Within r2SCAN, O2 U1 (No. 64) is found to have an enthalpy of formation of -3.69 eV/atom. In experiments on O2 U1 (Fm-3m), the formation enthalpy is -1085 kJ/mol (298 K). Within PBE, Ba1 Cl3 (No. 166) is found to have an enthalpy of formation of -1.70 eV/atom. orthorhombic NaMnO2 was studied in PBE+U, where its enthalpy of formation equals -1.97 eV/atom. Within r2SCAN, Na2OsSbO6 (C2/m) is found to have an enthalpy of formation of -1.53 eV/atom. Within r2SCAN, C1 Ge1 Ta1 V1 (No. 187) is found to have an enthalpy of formation of -0.51 eV/atom. As1 Ba1 Cr1 (No. 129) was studied in r²SCAN+rVV10, where its enthalpy of formation equals -0.78 eV/atom. Within PBE, B3 Ca4 La1 O10 (No. 8) is found to have an enthalpy of formation of -2.98 eV/atom. B1 Lu1 (No. 166) was studied in PBE, where its enthalpy of formation equals -0.47 eV/atom. Ba1 N2 Se2 Ti2 (No. 71) was studied in r2SCAN, where its enthalpy of formation equals -1.73 eV/atom. Within r²SCAN+rVV10, Po2 S1 (No. 160) is found to have an enthalpy of formation of -0.01 eV/atom. Within r2SCAN, In1 Na1 S2 (No. 122) is found to have an enthalpy of formation of -1.07 eV/atom. Ag1 Ge4 P3 (No. 38) was studied in r2SCAN, where its enthalpy of formation equals 0.01 eV/atom. antiperovskite Ti3InN was studied in r2SCAN, where its enthalpy of formation equals -0.98 eV/atom. Al2 Hg1 Te4 (No. 82) was studied in HSEsol, where its enthalpy of formation equals -0.50 eV/atom. Bi1 F6 Tl1 (No. 38) was studied in r2SCAN, where its enthalpy of formation equals -2.27 eV/atom. Within r²SCAN+U, F6 Fe1 K1 Rb2 (No. 87) is found to have an enthalpy of formation of -2.95 eV/atom. Within HSE06, KBa4Bi3O (I4/mcm) is found to have an enthalpy of formation of -1.39 eV/atom. CsCl-type CsF (No. 221) was studied in r2SCAN, where its enthalpy of formation equals -2.78 eV/atom. In the lab, CsF (Fm-3m) shows a formation enthalpy of -130.3 kcal/mol (298 K). Ti2Co2Sn (P4/mbm) was studied in r2SCAN, where its enthalpy of formation equals -0.31 eV/atom. Ga1 Nb1 Te2 Ti4 (No. 12) was studied in r2SCAN, where its enthalpy of formation equals -0.54 eV/atom. Within r²SCAN+rVV10, Au3 Br4 Rb1 (No. 12) is found to have an enthalpy of formation of -0.51 eV/atom. Within r2SCAN, Ag3 O3 Tl1 (No. 14) is found to have an enthalpy of formation of -0.33 eV/atom. Within r2SCAN, B1 Ga1 Mg2 O5 (No. 10) is found to have an enthalpy of formation of -2.63 eV/atom. Within r2SCAN, Ba2 Bi1 I4 Rb3 (No. 166) is found to have an enthalpy of formation of -1.67 eV/atom. BiCd2O2(AsO4) (Cmc21) was studied in PBE, where its enthalpy of formation equals -1.23 eV/atom. Within r2SCAN, Al2 B2 O11 P2 (No. 5) is found to have an enthalpy of formation of -2.72 eV/atom. Within r²SCAN+D4, Hf2 Nb1 Te2 (No. 139) is found to have an enthalpy of formation of -0.69 eV/atom. Within r²SCAN+rVV10, Ag2FeIO6 (R-3) is found to have an enthalpy of formation of -0.59 eV/atom. F2 Na1 (No. 11) was studied in r²SCAN+rVV10, where its enthalpy of formation equals -2.00 eV/atom. Within PBE, Ni7 Zr2 (No. 12) is found to have an enthalpy of formation of -0.44 eV/atom. Measurements on it find a formation enthalpy of -413.4 kJ/mol (powder, calorimetry). Within r2SCAN, F6 Fe2 Li1 (No. 150) is found to have an enthalpy of formation of -2.68 eV/atom. Hf2Fe3Co3B4 (P6/mmm) was studied in r2SCAN, where its enthalpy of formation equals -0.41 eV/atom.